crystal & space group & system & method & remark & result & experimental value \\
\hline
CuAl & Pm-3m & at the lattice parameters of NiAl & PBEsol & - & density of states within about 0.2 eV of the Fermi level 0.275 states/eV per atom; mean Fermi velocity 8.845 10⁵ m/s; elastic constant C11 192.9 GPa; elastic constant C12 198.0 GPa; elastic constant C44 92.87 GPa & - \\
Mn2SnO5 & Cmcm & - & PBE+U & - & lattice constant a 3.963 Å; lattice constant b 9.899 Å; lattice constant c 10.53 Å & - \\
TaHfSe4 & P2/m & - & PBE & - & density of states within about 0.2 eV of the Fermi level 0.344 states/eV per atom & - \\
Mg2Br3I & P3m1 & at 2 gigapascals & PBE+D3(BJ) & - & change in volume -7.750 % & - \\
VSnSe4 & - & two-dimensional structure, ε = +2% along the shortest lattice translation, zero transverse strain & LDA & - & magnetic moment 0.0 μB per atom & - \\
Mg5ZnO6 & C2/m & +1.5% shear strain between [001] and [010] & PBE & - & electron effective mass 0.33 electron masses & - \\
wurtzite ZnS & - & - & PET-OMat-S+D3(BJ) (machine-learned potential) & - & volume 19 Å³ per atom & volume = 19.81 Å³/atom (diffraction) \\
Si5GeN8 & Pm & [010] axis strained uniaxially by +2.4% & LDA & - & hole mass (harmonic mean over directions) 0.991 m_e & - \\
In4As3N & P-43m & - & MACE-MPA-0 (machine-learned potential) & - & Vickers hardness (empirical estimate) 2.738 GPa; longitudinal speed of sound in a polycrystal 3.844 km/s; transverse speed of sound in a polycrystal 1.783 km/s; elastic Debye temperature 203.4 K & - \\
NbP & I41md & - & MACE-MPA-0+D3(BJ) (machine-learned potential) & - & shear modulus (Hill average) 122.2 GPa; Young's modulus (Hill average) 316.6 GPa; elastic constant C11 443.2 GPa; elastic constant C12 199.5 GPa; elastic constant C13 178.4 GPa; elastic constant C33 350.9 GPa & C11 = 350 GPa (tetragonal non-centrosymmetric, single crystal, 77 K, ultrasound pulse-echo), C33 = 280 GPa (tetragonal, 1.8 K, ultrasound pulse-echo with density) \\
Al3PAs2 & P3m1 & - & PBE0 & - & theoretical smallest direct gap 3.665 eV & - \\
NaLaHfSnO6 & I-4 & +1.6% uniaxial strain along [110], other dimensions held & PBEsol & - & theoretical smallest direct gap 3.857 eV & - \\
NaBiSeTe & R3m & - & PBEsol & - & density 6.245 g/cm³; mean distance to the nearest neighbour 3.009 Å; lattice constant a 4.298 Å; lattice constant c 21.86 Å; mean distance from the Bi site to its 6 nearest neighbours 3.032 Å & - \\
Li2GaAlO4 & C2/m & biaxially strained by +3% in the (001) plane & PBE & - & lattice constant a 10.08 Å; lattice constant b 2.966 Å; lattice constant c 4.949 Å; density 4.008 g/cm³; mean distance to the nearest neighbour 1.977 Å; shortest distance from O to its first shell of neighbours 1.919 Å & - \\
Au5HCl4 & I4/mmm & at 4.5 gigapascals & r2SCAN+D3(BJ) & - & theoretical band gap 0.4 eV & - \\
Ga5P2As2Sb & R3m & (10-10) in-plane biaxial strain of -2.4%, no out-of-plane cell relaxation & GFN1-xTB (tight binding) & - & energy relative to the unstrained cell 13.37 meV/atom; mean in-plane stress, positive in tension -3.925 GPa & - \\
KLiNb2O6 & R32 & - & HSE06@PBE & - & theoretical band gap 3.8 eV & - \\
CdI2-type FeBr2 & P-3m1 & - & rev-vdW-DF2 & without LO-TO splitting & highest zone-center phonon 220 cm⁻¹ & - \\
cubic SrF2 & Fm-3m & biaxially strained by -1% in the (110) plane & PBE & - & theoretical band gap 7.1 eV & - \\
Mg4PI5 & P-62m & - & optB88-vdW & - & volume 36 Å³ per atom & - \\
stannite Cu2CoSiS4 & - & at 10 gigapascals & HSE06 & - & largest spin moment on one atom 2.333 μB & - \\
SrCa2Fe6As6 & C2/m & - & PBE & - & magnetic moment 0.0 μB per atom & - \\
Sr3AlAs3 & Cmce & [100] axis strained uniaxially by -3% & r2SCAN & - & theoretical smallest direct gap 1.303 eV & - \\
Al2TaNbO8 & Cm & - & LDA & doubtful: it includes the strain energy of another functional's geometry & formation energy -3.2 eV per atom & - \\